Simulation summary

When the (11-20) surface plane of SrMg$_{2}$P$_{2}$ (space group P-3m1) (12.8 Å slab) is calculated with LDA, the electron affinity is 2.99 eV.
When a neutral Se vacancy (VSe) (next to 1 Cu and 3 Mn) in CuMn$_{4}$GaSe$_{8}$ (space group I-4m2) (28 atoms per supercell) is calculated with PBEsol, the mean outward shift of the defect site's first shell of neighbours is 0.411 Å and the largest shift of a host atom is 0.754 Å.
When Zn at the Al position (ZnAl) (5-fold site) in La$_{2}$Ag$_{2}$Al$_{3}$ (space group C2/m) (substituted fraction x = 1/12) is calculated with PBEsol, the density of states within about 0.4 eV of the Fermi level is 0.651 states/eV per atom.
When P at the Te position (PTe) in AgCuAl$_{2}$Te$_{4}$ (space group I-4) (substituted fraction x = 1/16) is calculated with SOGGA, the calculated widest gap near the Fermi level is 1.075 eV and the calculated gap between filled and empty levels is 0.000 eV.
When CaLa$_{2}$Ni$_{2}$ (space group Cmmm) is calculated with HSE06 (remark: doubtful: it includes the strain energy of another functional's geometry), the energy of formation is -0.24 eV per atom.
When a neutral Sr interstitial (Sr$_{\mathrm{i}}$) in SrRhAs (space group P6$_{3}$/mmc) (24 atoms per supercell) is calculated with r2SCAN, the density of states within about 0.4 eV of the Fermi level is 0.624 states/eV per atom.
We ran r2SCAN on neutral Pt on the Ag site (PtAg) (next to 2 Ag and 10 Pt) in Pt$_{13}$Ag$_{3}$ (space group Amm2) (32 atoms per supercell) and found that its mean outward shift of the defect site's first shell of neighbours is -0.010 Å and its largest shift of a host atom is 0.056 Å.
When PtNiSi2 (space group P21/m) is calculated with PBEsol, the elastic Debye temperature is 412.1 K.
We ran PBEsol on Sn$_{2}$Ge$_{3}$Te$_{5}$ (space group Cm) and found that its shortest distance between two atoms is 2.850 Å.
We ran HSE06+D3(BJ) on Zr substituting for Hf in Hf2PSe2 (space group R-3m) (1 in 14) and found that its substitution energy is -0.19 eV.
We ran HSE06 on the (10-10) surface of ThPtIn (space group P-62m) (19.5 Å film) (remark: doubtful: it includes the strain energy of another functional's geometry) and found that its surface energy is 1.54 J/m².
When P at the Cu position (PCu) in tetragonal spinel GeCu$_{2}$O$_{4}$ (substituted fraction x = 1/8) is calculated with PBEsol (remark: doubtful: it relaxed to a cell whose proportions differ from the given one's by over 8%), the net spin moment of the cell is 0.613 μB and the largest spin moment on one atom is 0.497 μB.
When a neutral O vacancy (site 1 of 3) in RbO4Br (space group Pnma) (48-atom cell) is calculated with MS0, the calculated widest gap near the Fermi level is 3.931 eV and the calculated gap between filled and empty levels is 3.931 eV.
When KGeVCl$_{6}$ (space group P312) is calculated with PBEsol, the calculated band gap is 0.19 eV.
When Ga substituting for Si (site 2 of 3) in Ca2Ir3PtSi4 (space group C222) (1 in 12) is calculated with SCAN+rVV10, the density of states within about 0.4 eV of the Fermi level is 0.430 states/eV per atom.
When the (110) surface plane of Ta$_{4}$Ru$_{5}$Zn (space group P4/mmm) (4.5 Å slab) is calculated with HSE12, the calculated band gap is 0.00 eV.
When a neutral Sn vacancy (VSn) in Ta$_{3}$Sn (space group P4/mmm) (32 atoms per supercell) is calculated with r2SCAN, the density of states within about 0.4 eV of the Fermi level is 0.664 states/eV per atom.
We ran r2SCAN on AgVF6 (space group C2/m) (remark: doubtful) and found that its mean electron mass is 3.11 electron masses.
We ran r2SCAN on monteponite (cadmium oxide) and found that its volume is 13.2 Å³ per atom. In experiments on it, the volume is 12.95 Å³/atom (diffraction).
We ran r2SCAN+SOC on the (100) surface plane of InSnBi (space group I4mm) (5.4 Å slab) (remark: doubtful) and found that its work function is 3.92 eV.
We ran r2SCAN on Mn substituting for Ti (site 1 of 4) in Ti8CN4 (space group P-4m2) (1 in 16) and found that its substitution energy is 2.14 eV.
When the (110) surface plane of NbWMo$_{2}$ (space group F-43m) (9.0 Å slab) is calculated with LDA, the calculated band gap is 0.00 eV.
When a neutral Na vacancy (VNa) in Na$_{2}$FeSe$_{2}$ (space group Ibam) (30-atom simulation cell, with respect to the elemental phases) is calculated with HSE06 (remark: not the ground state; doubtful: the cells may differ in a second way, such as a distortion that only some of them made, so their differences needn't come from the stated change), the defect formation energy is 1.39 eV.
We ran r2SCAN+rVV10 on the (001) surface plane of Ta$_{2}$MoO$_{6}$ (space group P4$_{2}$/mnm) (12.8 Å slab) and found that its surface energy is 2.74 J/m².